First-principles data

Cu2La2O2SeS (P4mm, No. 99) by HSE06 hybrid DFT (remark: without LO-TO splitting) => highest Γ-point phonon frequency 465 cm-1
Pb2Cs2ClF5 (Imm2, No. 44) by r2SCAN+rVV10 (remark: without LO-TO splitting) => highest Γ-point phonon frequency 399 cm-1
CsY(SO3)2 (Pa-3) by r2SCAN meta-GGA (remark: without LO-TO splitting) => highest Γ-point phonon frequency 1036 cm-1
cubic barium zirconate (Pm-3m, No. 221) by HSE06 hybrid DFT (remark: without LO-TO splitting) => highest Γ-point phonon frequency 496 cm-1 [experiment: highest zone-centre phonon = 516 cm⁻¹ (cubic perovskite, single crystal, infrared reflectivity with Kramers-Kronig analysis)]
GaMg2CaN3 (Imm2, No. 44) by r2SCAN meta-GGA (remark: without LO-TO splitting) => highest Γ-point phonon frequency 686 cm-1
cubic aluminum phosphide by r2SCAN meta-GGA (remark: without LO-TO splitting) => highest Γ-point phonon frequency 439 cm-1 [experiment: zone-centre TO phonon = 440.3 cm⁻¹]
W2Ba3O9 (R-3c, No. 167) by r2SCAN meta-GGA (remark: without LO-TO splitting) => highest Γ-point phonon frequency 866 cm-1
lithium tetrachlorozincate (I-42m, No. 121) by r2SCAN meta-GGA (remark: without LO-TO splitting) => highest Γ-point phonon frequency 351 cm-1 [experiment: Li2ZnCl4 (Fd-3m): highest zone-centre phonon = 291 cm⁻¹ (powder, FT-Raman spectroscopy)]